At the PET-OMAD-S (machine-learned potential) level, ordered SrI₀.₂₅Br₁.₇₅ (Cm) shows a VRH shear modulus G of 5.57 GPa, an isotropic Young's modulus in the Voigt–Reuss–Hill (VRH) scheme of 14.70 GPa, a ν_VRH of 0.320, an aggregate compressional wave velocity VP of 2.348 km s⁻¹, a transverse elastic wave velocity in the polycrystal of 1.208 km s⁻¹ and an elastic Debye temperature θD of 120.2 K.
According to DFT-PBEsol, titanium(IV) oxide-II (Pbcn) has a computed band gap Eg of 2.62 eV. Measurements on TiO2 (Pbcn) find a band gap of 3.18 eV (powder, nanostructure, valence-loss EELS and UV-VIS diffuse reflectance).
At the DFT-PBE level, Cs2PbSnCl6 (P4/mmm) shows a computed band gap Eg of 1.11 eV.
According to PET-MAD-S 1.6 (machine-learned potential), Cu6 Ta1 Ti1 (Pmm2) (remark: without LO-TO splitting) has a highest phonon wavenumber at q = 0 (without LO–TO splitting) of 266 1/cm.
At the DFT (LDA) level, Mo1 S2 Te2 W1 (Cm) (+0.75% biaxial strain in the (100) plane) shows a direction-averaged hole mass mh (harmonic mean) of 1.332 m0, a total energy per atom referenced to zero strain of 1.331 meV/atom and a mean in-plane stress σ∥ (positive = tensile) of 1.424 GPa.
At the WC level, ZrGeO4 (P-4m2) (on the lattice of ZrTiO4) shows a computed band gap Eg of 0.66 eV.
At the rev-vdW-DF2 level, Mo1 S1 Se1 (P6₃mc) shows a V/N of 19.5 Å3/atom.
At the PET-MAD-S 1.6 (machine-learned potential) level, a freestanding sheet of tungsten(IV) telluride (WTe₂) shows an average in-plane Young's modulus of the sheet of 65.93 N/m.
At the mBJ level, Sr2InNbO6 (Fm-3m) shows a computed band gap Eg of 4.52 eV.
According to AM05, Ge1 Pd3 Pt3 Si2 (P6̄) has a N(E) within ~0.2 eV of EF of 0.204 states/eV per atom.
According to PBE+D3(BJ), LiAg2Bi (Fm-3m) has a mean Fermi velocity ⟨vF⟩ of 7.849 10⁵ m/s.
At the DFT-PBE level, In3Sb (Pmm2) (-1.2% biaxial strain in the (100) plane) shows a V/N of 27.8 Å3/atom.
At the PBE+D3(BJ) level, Mo1 S4 Se2 W2 (P3m1) (-1% uniaxial strain along [0001]) shows a computed lowest direct band-gap energy E_dir of 1.390 eV.
At the r²SCAN+D3(BJ) level, rutile molybdenum(IV) oxide (P4₂/mnm) shows a magnetization M of 0.67 Bohr magnetons per atom.
At the DFT (LDA) level, Cu1 Ti1 (P6̄m2) (remark: doubtful: it includes the strain energy of another functional's geometry) shows a formation energy from the elements of 0.10 eV per atom. As measured, Cu1 Ti1 (P4/nmm) has a formation enthalpy of -22.2 kJ/mol (powder, calorimetry).
At the DFT-PBE level, ordered Zr₀.₅Ti₀.₅S₂ (P4̄m2) shows a computed lowest direct band-gap energy E_dir of 0.331 eV.
At the DFT-PBEsol level, matlockite-type neodymium oxide chloride (+1.5% uniaxial strain along [100], other dimensions held) shows a N(E) within ~0.2 eV of EF of 1.919 states/eV per atom, a DOS spin polarization near EF of 100 %, a maximum local spin moment of 2.859 Bohr magnetons, a total energy per atom referenced to zero strain of 1.645 meV/atom and a σ (uniaxial, tension positive) of 2.205 GPa.
According to DFT-PBE, a freestanding sheet of gallium monoselenide (GaSe) has an ionization potential of 5.60 eV.
At the rVV10 level, lead(II) zirconate (PbZrO₃) (P4mm) (+3.6% biaxial strain in the (100) plane, other dimensions held) (remark: doubtful) shows a direction-averaged hole mass mh (harmonic mean) of 0.667 m0.
At the PBE+U level, F9 Fe2 Li1 Pb1 (C2/c) shows a formation energy from the elements of -2.75 eV per atom.
According to DFT-PBEsol, a freestanding sheet of Mo1 Se4 Ta1 (+2.4% biaxial strain in its plane) has an electron work function of 5.53 eV.
According to DFT-PBEsol, Hf1 Mo2 N3 (P3̄m1) (on the lattice of HfRu2N3) has a N(E) within ~0.2 eV of EF of 0.343 states/eV per atom.
At the DFT-PBE level, CsYTi2O6 (P4/mmm) shows an effective mass of electrons of 0.62 m0.
At the DFT-PBE level, Bi1 La4 Sb1 (Fmm2) shows an a of 6.626 angstrom, a b of 6.627 angstrom, a lattice parameter c of 18.41 angstrom, a calculated density of 7.281 g/cm^3 and a mean nearest-neighbor separation of 3.347 angstrom.
According to rev-vdW-DF2, As1 Ge2 Sb1 Te5 (P3m1) has a V/N of 28.8 Å3/atom.
According to PET-OMat-S (machine-learned potential), FeMnPtNi (Pmmm) (remark: not the ground state) has a bulk elastic modulus of 110 GPa.
According to DFT-r2SCAN, InGaPSb (P3m1) (on the lattice of InGaAsSb) has a N(E) within ~0.2 eV of EF of 0.124 states/eV per atom.
According to DFT (LDA), Ba1 Ca1 O8 W2 (I4̄) has a V/N of 14.1 Å3/atom.
According to DFT-PBEsol, gamma-TaNO has an a of 13.03 angstrom, a b of 3.851 angstrom, a lattice parameter c of 6.684 angstrom, a calculated density of 8.773 g/cm^3, a mean nearest-neighbor separation of 1.939 angstrom and a lattice angle β of the conventional cell of 107.6 °. Experiment gives TaNO (C2/m) a = 12.931, b = 3.874, c = 6.698 Å (powder X-ray diffraction, on the paper's own axes).
According to DFT-r2SCAN, cubic perovskite potassium trifluoronickelate (Pm3̄m) has a maximum local spin moment of 1.681 Bohr magnetons. In experiments on KNiF3 (Pm-3m), the ordered moment is 2.2 μB (cubic, for Ni, 4.2 K).
At the GW (G0W0 from PBE) level, ordered Sc₀.₂₅Al₀.₇₅N (Pm3̄m) (+1% uniaxial strain along [110]) shows a computed band gap Eg of 3.49 eV.
According to DFT-PBEsol, ordered In₀.₅Ga₀.₅Te (P4/mmm) has a V/N of 27.6 Å3/atom.